{"compound": "Ba2Cu2AsSbF2", "space_group": "P4mm, no. 99", "method": "optB88-vdW", "electronic DOS in a window of about ±0.2 eV centered on the Fermi energy [states/eV per atom]": 0.352}
{"compound": "indium monobromide", "space_group": "Cmcm, no. 63", "lab value": "volume 32.67 Å³/atom (diffraction)", "method": "AM05", "volume [Å3/atom]": 31.6}
{"compound": "La2In2Ge", "space_group": "Cmcm, no. 63", "method": "MACE-MPA-0 (machine-learned potential)", "remark": "without LO-TO splitting", "highest phonon wavenumber at q = 0 (without LO–TO splitting) [cm⁻¹]": 182}
{"compound": "Pd2MnGa", "space_group": "Fm-3m, no. 225", "method": "DFT-r2SCAN", "electronic DOS in a window of about ±0.2 eV centered on the Fermi energy [states/eV per atom]": 0.428, "mean magnitude of the group velocity on the Fermi surface [10⁵ m/s]": 7.692, "spin polarization near E_F [%]": -17.97, "maximum local spin moment [μB]": 4.102}
{"compound": "Nb2MoAl12", "space_group": "Cm", "method": "DFT-PBEsol", "electronic DOS in a window of about ±0.4 eV centered on the Fermi energy [states/eV per atom]": 0.459}
{"compound": "ordered Hf0.5Zr1.5PbAs", "space_group": "P3m1, no. 156", "method": "DFT (LDA)", "electronic DOS in a window of about ±0.2 eV centered on the Fermi energy [states/eV per atom]": 0.774}
{"compound": "Sc2FeAlC", "space_group": "P4/mmm", "system": "at 6 GPa", "method": "DFT-PBEsol", "electronic DOS in a window of about ±0.2 eV centered on the Fermi energy [states/eV per atom]": 0.533}
{"compound": "CS2", "space_group": "P42/mnm", "system": "at 2 GPa", "method": "HSE03", "calculated min. direct gap [eV]": 3.288}
{"compound": "ordered Hg0.25Zn0.75Se0.5Te0.5", "space_group": "R3m, no. 160", "method": "AK13", "direction-averaged hole mass m_h (harmonic mean) [m₀]": 0.344}
{"compound": "La4SbAs2Te", "space_group": "P2/m, no. 10", "method": "DFT-PBEsol", "lowest Γ-point phonon frequency excluding acoustic modes (imaginary reported as negative) [cm⁻¹]": 67.28}
{"compound": "Ga3AlN2As2", "space_group": "Pm", "method": "PET-MAD-S 1.6 (machine-learned potential)", "volume [Å3/atom]": 16.4}
{"compound": "Ta4MoS10", "space_group": "R3m", "method": "r2SCAN+rVV10", "volume [Å3/atom]": 19.2}